Simulation summary

- Ba2SrWO6 (space group Fm-3m): SCAN+rVV10 atomic volume 15.9 Å³/atom
- BeHg2Zn2Se5 (space group I-4m2), [100] axis strained uniaxially by -2.4%: PET-OMAD-S+D3(BJ) (machine-learned potential) atomic volume 22.5 Å³/atom
- HfNiZn2 (space group F-43m): DFT-HSE06 atomic volume 14.7 Å³/atom
- Pb2SnSe2Te (space group P-3m1): r2SCAN+SOC atomic volume 30.2 Å³/atom
- Ag3Ga (space group Pm-3m), +1.6% (111) biaxial strain: vdW-DF3-opt1 atomic volume 16.9 Å³/atom
- LuMo5 (space group P4/mmm): optB88-vdW atomic volume 17.1 Å³/atom
- SrHfF6 (space group R-3m): DFT-r2SCAN atomic volume 14.1 Å³/atom [measured: SrHfF6 (P21/c): volume = 15.94 Å³/atom (293 K, diffraction)]
- PdGaO2 (space group R-3m): DFT-r2SCAN atomic volume 11.3 Å³/atom
- AuCd2AlS4 (space group I-42m): r2SCAN+rVV10+SOC atomic volume 22.7 Å³/atom
- 3R-NbS2 (space group R3m), -1% biaxial strain in the (0001) plane: GFN1-xTB (tight binding) (remark: doubtful: it relaxed to a cell whose proportions differ from the given one's by over 8%) atomic volume 15.7 Å³/atom
- Ba2CdBiAs (space group Cmc21): DFT-HSE06 atomic volume 36.3 Å³/atom
- CoNi3Cu2Sn2 (space group Fmmm), at 6 GPa: DFT-PBEsol atomic volume 12.3 Å³/atom
- zinc silicate (space group I-42m), [001] axis strained uniaxially by +1%: DFT-r2SCAN atomic volume 12.4 Å³/atom [measured: unstrained Zn2SiO4 (R-3): volume = 12.46 Å³/atom (diffraction)]
- silicon carbide (space group I212121), +1% (001) biaxial strain: DFT-r2SCAN atomic volume 11.1 Å³/atom [measured: unstrained SiC (R3m): volume = 10.34 Å³/atom (diffraction)]
- As2SSe2 (space group R-3m), -1.5% biaxial strain in the (0001) plane: rVV10 atomic volume 22.9 Å³/atom
- B35 iron germanide, [1-100] axis strained uniaxially by -2.4%: r2SCAN+rVV10 atomic volume 14.4 Å³/atom [measured: unstrained FeGe (P213): volume = 12.89 Å³/atom (diffraction)]